Compound & Symmetry & Case & Functional & Remark & Result & measured \\
\hline
chalcopyrite copper gallium ditelluride & - & temperature: 600, bands: hse06, carriers: holes, doping: 19 & derived from AMSET without the carriers' screening of phonons (r²SCAN's bands fitted to HSE06's, with spin-orbit coupling), and from the phonons' Boltzmann equation (r²SCAN) & - & peak figure of merit with holes at 600 K for the lattice scaled from 300 K 0.271 & - \\
C$_2$MgO$_6$Pb & R$\bar{3}$, No. 148 & - & HSE06 hybrid DFT & - & calculated least direct gap 5.98 eV & - \\
Ba$_2$LiRh & R3m, No. 160 & - & DFT (PBEsol) & - & phonon-limited resistivity at 300 K along the best direction 55.38 μΩ cm; ratio of the highest to the lowest resistivity by direction 1.25; phonon-limited resistivity at 77 K by Ziman's formula 14.70 μΩ cm; rise of the phonon-limited resistivity with temperature at 300 K 0.342 % per K; Drude lifetime of the electrons at 300 K 22.7 fs; plasma energy in PBEsol 1.84 eV & - \\
elpasolite CrF$_6$K$_2$Na & - & - & r²SCAN+U & the magnetic order is undecided & largest atomic moment 2.40 μB; magnetisation 0.25 T; lead of parallel spins over the best other order 0.0 meV per magnetic atom & - \\
Fe$_2$Ge$_2$Nd & I4/mmm, No. 139 & (001) face & r2SCAN meta-GGA & - & work function 2.27 eV & - \\
BaGa2I6 & R3 & - & HSE06, with r²SCAN's spin-orbit correction & - & calculated band gap in the photodiode 3.35 eV & - \\
K2Dy(CO3)(PO4) & P21/m & - & HSE06 hybrid DFT & 4f levels left out & calculated least direct gap 6.29 eV; calculated band gap with spin-orbit coupling 6.23 eV & - \\
Mo$_3$Nb$_4$Ti & P4/mmm, No. 123 & (112) face & r2SCAN meta-GGA & - & work function 4.00 eV & - \\
Bi2CuFeO6 & R3 & - & r²SCAN+U, with HSE06's ε∞ & - & highest vibration at Γ, with the longitudinal shift 601 cm⁻¹ & - \\
Rb$_2$Te$_5$ & C2/m, No. 12 & - & G0W0 with spin-orbit coupling & - & calculated band gap 0.99 eV & - \\
Fe$_4$Zn & I4/m, No. 87 & - & Meep, on r²SCAN & - & contrast of the mask's dense lines 98.1 %; mask's difference in best focus between two pitches 5.9 nm & - \\
GeSiO4 & I-4 & - & AMSET without the carriers' screening of phonons (r²SCAN's bands fitted to HSE06's, with spin-orbit coupling) & - & share of polar phonons in the pure crystal's scattering of electrons at 600 K 94 %; ratio of the best axis's peak power factor with electrons at 600 K by AMSET to the worst axis's at that doping 1.0; peak power factor with electrons at 600 K by AMSET along the best axis 1.7 μW/(cm K²); conductivity with 10¹⁹ electrons per cm³ at 600 K by AMSET 15 S/cm; mobility with 10¹⁹ electrons per cm³ at 600 K by AMSET 9 cm²/(V s) & - \\
CuInS$_5$Zn$_3$ & P1, No. 1 & - & r2SCAN meta-GGA & - & lattice thermal conductivity along a at 300 K by the Boltzmann equation in r2SCAN 12.93 W/(m K); lattice thermal conductivity along b at 300 K by the Boltzmann equation in r2SCAN 11.72 W/(m K); lattice thermal conductivity along c at 300 K by the Boltzmann equation in r2SCAN 11.21 W/(m K); free path beyond which half of the heat is carried at 300 K by the Boltzmann equation in r2SCAN 274.6 nm; mean lattice thermal conductivity with one isotope of each element at 300 K by the Boltzmann equation in r2SCAN 12.08 W/(m K); share of the heat-carrying phonons' scattering that is by four-phonon collisions at 300 K by the Boltzmann equation in r2SCAN 15.7 % & - \\
AgCdGaTe$_3$ & Cm, No. 8 & temperature: 300 & Boltzmann equation in the hybrid HSE06 & - & mean lattice thermal conductivity at 300 K by the Boltzmann equation in HSE06 2.25 W/(m K); lattice thermal conductivity in its worst direction at 300 K by the Boltzmann equation in HSE06 2.10 W/(m K); ratio of the best direction's lattice thermal conductivity to the worst's at 300 K by the Boltzmann equation in HSE06 1.15; mean width of the phonons, as a share of their frequency, at 300 K by the Boltzmann equation in HSE06 2.91 %; share of the lattice thermal conductivity that is tunnelling between modes at 300 K by the Boltzmann equation in HSE06 2.79 % & - \\
Cu$_4$STe$_5$ & Pmmn, No. 59 & - & r2SCAN meta-GGA & - & volume 23.4 Å³ per atom & - \\
bismuth disulfide (BiS$_2$) & C2/m, No. 12 & - & r²SCAN+rVV10 & - & shear modulus 21 GPa; Young's modulus 52 GPa & - \\
CdMg$_3$S$_4$ & Pmn2$_1$, No. 31 & temperature: 300 & derived from AMSET without the carriers' screening of phonons (r²SCAN's bands fitted to HSE06's, with spin-orbit coupling), and from the phonons' Boltzmann equation (r²SCAN) & - & peak figure of merit with holes at 900 K for the lattice scaled from 300 K 0.129 & - \\
PtSc$_2$Sn & P2$_1$/m, No. 11 & - & r2SCAN meta-GGA & - & volume 20.8 Å³ per atom & - \\
Y4Pd3Al16 & P4/mmm & - & r2SCAN meta-GGA & - & density 4.35 g/cm³; energy above competing phases 23 meV/atom; cohesive energy 4.35 eV/atom; states at Fermi level 0.19 per eV per atom & - \\
InSe$_2$ & C2/m, No. 12 & - & HSE06 hybrid DFT & - & calculated band gap 0.86 eV & - \\
GeTe$_3$Zr & Pnma, No. 62 & - & r2SCAN meta-GGA & - & density 5.40 g/cm³; energy above competing phases 43 meV/atom; cohesive energy 3.91 eV/atom & - \\
Ba$_3$O$_9$Y$_4$ & R3, No. 146 & - & HSE06 hybrid DFT & - & calculated least direct gap 5.18 eV; density 5.59 g/cm³; energy above competing phases 7 meV/atom & band gap 5.59 eV (powder, diffuse reflectance) \\
chalcopyrite AgAlS2 & I-42d & - & HSE06 hybrid DFT & - & volume 21.4 Å³ per atom & volume 20.80 Å³/atom (diffraction) \\
CoSn & P6/mmm, No. 191 & - & r2SCAN meta-GGA & - & density 8.62 g/cm³; energy above competing phases 52 meV/atom; cohesive energy 3.94 eV/atom; states at Fermi level 0.51 per eV per atom & - \\
Co$_3$MnSi$_4$ & R3, No. 146 & - & r²SCAN, with independent particles & - & film's extinction coefficient k at 248 nm 1.97; film's refractive index n at 248 nm 3.19 & - \\
Ba2IrO5 & Pnma & temperature: 300 & HSE06 hybrid DFT & without scattering by spins & lattice thermal conductivity in its best direction at 300 K by the Boltzmann equation in HSE06 1.84 W/(m K); mean lattice thermal conductivity with one isotope of each element at 300 K by the Boltzmann equation in HSE06 1.17 W/(m K); lattice thermal conductivity along a at 300 K by the Boltzmann equation in HSE06 0.94 W/(m K); lattice thermal conductivity along b at 300 K by the Boltzmann equation in HSE06 1.84 W/(m K); lattice thermal conductivity along c at 300 K by the Boltzmann equation in HSE06 0.71 W/(m K) & - \\
MgP$_4$Si$_2$Zn & I$\bar{4}$, No. 82 & - & time-dependent r²SCAN & - & main peak of electron energy loss by TDDFT 17.3 eV & - \\
B$_2$Co$_2$N$_3$Y$_3$ & I4/mmm, No. 139 & - & r2SCAN meta-GGA & - & net magnetic moment 0.00 μB per atom & - \\
BeTe$_2$Zn & I$\bar{4}$2d, No. 122 & (110) face & r²SCAN+rVV10 & - & ionization potential 5.47 eV & - \\
B3 magnesium telluride & - & wavelength: 266, thickness: 2000, diameter: 80, bias: 5, gap: HSE06, bands: semilocal & a photodiode's simulation (drift-diffusion, with HSE06's gap and AMSET on r²SCAN's bands) & - & quantum efficiency at 266 nm 100 % & - \\
Ca$_4$Cu$_3$Mn$_2$O$_4$S$_4$ & Ibam, No. 72 & - & r2SCAN meta-GGA & - & net magnetic moment 0.00 μB per atom & - \\
Zr3GeC & Cmcm & (011) surface & r2SCAN meta-GGA & - & work function 3.62 eV & - \\